Simulation summary

tetragonal Na2HgO2 (I4/mmm, #139), Cd_Na, 1 out of 10 by PBE -> lattice constant a 3.450 Å, lattice constant c 13.70 Å, mean distance from the doped site to its 5 nearest neighbours 2.357 Å, change in volume per atom 0.394 %
GeSi11 (P3m1) by PBE -> lattice constant a 3.865 Å, lattice constant c 19.16 Å
monoclinic ZrSn2S3Se3 (Cm, #8) by r2SCAN+D3(BJ) -> lattice constant a 19.55 Å, lattice constant b 3.740 Å, lattice constant c 6.099 Å, density 4.931 g/cm³, mean distance to the nearest neighbour 2.601 Å, β of the conventional cell 91.18 °
MnP-type iridium monosilicide (Pnma, #62) by PBEsol -> lattice constant a 5.531 Å, lattice constant b 3.232 Å, lattice constant c 6.260 Å, density 13.07 g/cm³, mean distance to the nearest neighbour 2.409 Å, mean distance from Ir to its 6 nearest neighbours 2.462 Å [measured: a = 5.546 Å (powder, on the paper's own axes), density 13.1 g/cm³]
monoclinic C2Si3 (Cm, #8) by PBEsol -> lattice constant a 17.10 Å, lattice constant b 3.142 Å, lattice constant c 4.604 Å, β of the conventional cell 105.5 °
tetragonal Al5Sb4Bi (I-4m2, #119), Se_Bi, 1 out of 5 by PBE -> lattice constant a 4.419 Å, lattice constant c 31.34 Å, mean distance from the doped site to its 4 nearest neighbours 2.634 Å, change in volume per atom -0.398 %
monoclinic ordered W0.5Mo0.5SSe (Cm, #8) by PBE+D3(BJ) -> lattice constant a 12.63 Å, lattice constant b 3.222 Å, lattice constant c 5.573 Å, density 7.449 g/cm³, mean distance to the nearest neighbour 2.442 Å, β of the conventional cell 99.26 °
trigonal ordered Al0.5Ga0.5N (P3m1, #156) by PBE -> lattice constant a 3.173 Å, lattice constant c 10.28 Å, density 4.624 g/cm³, mean distance to the nearest neighbour 1.925 Å, shortest distance between two atoms 1.908 Å